Calculated properties

## thortveitite-type In<sub>2</sub>Si<sub>2</sub>O<sub>7</sub>, -0.8% uniaxial strain along [010]
DFT (PBEsol) results
lowest q = 0 optical phonon frequency ν<sub>opt</sub> (minus sign if imaginary): 106.5 cm-1
average high-frequency dielectric constant: 3.513
n<sub>∞</sub> (orientational average): 1.874

## Zn<sub>3</sub>CdSe<sub>3</sub>Te [Pmm2, no. 25], -1.2% uniaxial strain along [010]
DFT (PBEsol) results
lowest q = 0 optical phonon frequency ν<sub>opt</sub> (minus sign if imaginary): 43.71 cm-1

## In<sub>2</sub>AgAsS<sub>2</sub> [I-4m2, no. 119]
DFT (PBEsol) results
lowest q = 0 optical phonon frequency ν<sub>opt</sub> (minus sign if imaginary): 37.23 cm-1

## AlGa<sub>3</sub>N<sub>3</sub>Sb [P3m1, no. 156]
hybrid DFT (HSE06) results
lowest q = 0 optical phonon frequency ν<sub>opt</sub> (minus sign if imaginary): 32.81 cm-1

## Zn<sub>5</sub>HgMg<sub>2</sub>Te<sub>8</sub> [P3m1, no. 156]
DFT (PBEsol) results
lowest q = 0 optical phonon frequency ν<sub>opt</sub> (minus sign if imaginary): 13.93 cm-1

## AlIn<sub>2</sub>Zr<sub>3</sub> [P4/mmm, no. 123]
DFT (PBEsol) results
lowest q = 0 optical phonon frequency ν<sub>opt</sub> (minus sign if imaginary): 78.38 cm-1
phonon-limited in-plane resistivity ρ<sub>ab</sub> at 300 K: 15.45 micro-ohm cm
e-ph resistivity at 300 K (I ∥ c): 56.00 micro-ohm cm
electron-phonon coupling constant λ: 0.385
electronic mean free path at T = 300 K: 6.404 nm

## SnHfSiGeO7 [P1], -2.4% uniaxial strain along [001]
DFT (r2SCAN) results
lowest q = 0 optical phonon frequency ν<sub>opt</sub> (minus sign if imaginary): 68.75 cm-1
average high-frequency dielectric constant: 3.980
n<sub>∞</sub> (orientational average): 1.995

## Zn<sub>4</sub>SSe<sub>2</sub>Te [Pmm2, no. 25], +2.4% shear strain between [100] and [010]
DFT (r2SCAN) results
lowest q = 0 optical phonon frequency ν<sub>opt</sub> (minus sign if imaginary): 53.24 cm-1

## CsCl-type LiPd [Pm-3m], +3% biaxial strain in the (111) plane
DFT (PBEsol) results
lowest q = 0 optical phonon frequency ν<sub>opt</sub> (minus sign if imaginary): 351.5 cm-1

## fluorite-type Al<sub>2</sub>Pt, -1.2% uniaxial strain along [001]
DFT (r2SCAN) results
lowest q = 0 optical phonon frequency ν<sub>opt</sub> (minus sign if imaginary): 238.8 cm-1

## AlRhW<sub>2</sub> [I4/mmm, no. 139]
hybrid DFT (HSE06) results
lowest q = 0 optical phonon frequency ν<sub>opt</sub> (minus sign if imaginary): 131.3 cm-1

## ZnPt<sub>2</sub>Sc [P4/mmm, no. 123]
PET-OMAD-S (machine-learned potential) results
lowest q = 0 optical phonon frequency ν<sub>opt</sub> (minus sign if imaginary): 95.58 cm-1

## Fe<sub>3</sub>Co<sub>2</sub> [C2/m, no. 12], -1.2% biaxial strain in the (001) plane
PET-OMat-S (machine-learned potential) results
lowest q = 0 optical phonon frequency ν<sub>opt</sub> (minus sign if imaginary): 152.9 cm-1

## PbBa<sub>2</sub>O<sub>4</sub> [Pbam, no. 55]
SevenNet-l3i5 (machine-learned potential) results
lowest q = 0 optical phonon frequency ν<sub>opt</sub> (minus sign if imaginary): 48.59 cm-1

## zinc-blende HgTe, -2.4% biaxial strain in the (001) plane
DFT (PBEsol) results
lowest q = 0 optical phonon frequency ν<sub>opt</sub> (minus sign if imaginary): 111.2 cm-1
average κ<sub>L</sub> at 300 K: 1.871 W/m·K
phonon thermal conductivity perpendicular to the c-axis at 300 K: 1.818 W/m·K
lattice thermal conductivity parallel to c (300 K): 1.976 W/m·K
directionally averaged lattice thermal conductivity at 300 K without isotope scattering: 1.880 W/m·K
lab value: unstrained HgTe (F-43m): thermal conductivity = 0.02 W/(cm K), or 2 W/(m K), thermal conductivity = 2.5 W/(m K) (300 K)

## SiSe<sub>2</sub> [I-42d, no. 122], +3.6% biaxial strain in the (001) plane
DFT (PBEsol) results
lowest q = 0 optical phonon frequency ν<sub>opt</sub> (minus sign if imaginary): 63.09 cm-1
average κ<sub>L</sub> at 300 K: 4.855 W/m·K
phonon thermal conductivity perpendicular to the c-axis at 300 K: 4.792 W/m·K
lattice thermal conductivity parallel to c (300 K): 4.981 W/m·K
directionally averaged lattice thermal conductivity at 300 K without isotope scattering: 5.048 W/m·K